Calculated properties

compound & symmetry & functional & result & lab value \\
\hline
barium dihydroxide (Ba(OH)$_2$) & Imm2 & r2SCAN+rVV10 & formation energy from the elements -1.85 eV per atom & Ba(OH)2 (phase not stated): formation enthalpy -225.5 kcal/mol (298 K) \\
NaRu$_2$P$_2$ (sodium ruthenium phosphide) & P4mm & the learned potential PET-MAD, at its own relaxed structure and not DFT's & MLIP equilibrium volume V$_0$ 21.11 A^3/atom; formation energy of the structure optimised solely with a machine-learnt potential -0.594 eV per atom; energy above hull after MLIP-only relaxation 111 meV/atom & - \\
iron orthovanadate (FeVO$_4$) & Cc & r2SCAN+U & energy relative to the most stable decomposition products 56 meV/atom & - \\
Na$_4$RhH$_5$ (sodium rhodium hydride) & I4 & r²SCAN & average volume per atom 12.7 A^3/atom & - \\
ScNiSi & P-62m & r²SCAN & formation energy from the elements -0.80 eV per atom & - \\
Li$_4$Pt$_2$SnSi (lithium platinum tin silicide) & P$\bar{4}$m2 & r²SCAN & modulus of rigidity 41 GPa; elastic modulus 107 GPa & - \\
Cs2S & P4/nmm & r2SCAN+rVV10 & average volume per atom 40.2 A^3/atom & Cs2S (Pnma): volume 39.93 Å³/atom (diffraction) \\
NiAuF6 & R-3 & HSE & formation energy from the elements -1.44 eV per atom & - \\
Ba3WO6 & Fm-3m & r²SCAN & average volume per atom 17.3 A^3/atom & - \\
Zn2MnO3 & Cm & r2SCAN+U & crystal density 5.25 g/cm^3; energy relative to the most stable decomposition products 13 meV/atom & - \\
CdTa2O6 & Cmc21 & r²SCAN & energy relative to the most stable decomposition products 21 meV/atom & - \\
cobalt(II) aluminate (CoAl$_2$O$_4$) & Fd$\bar{3}$m & GGA-PBE & formation energy from the elements -2.34 eV per atom & formation enthalpy -1947 kJ/mol (298 K) \\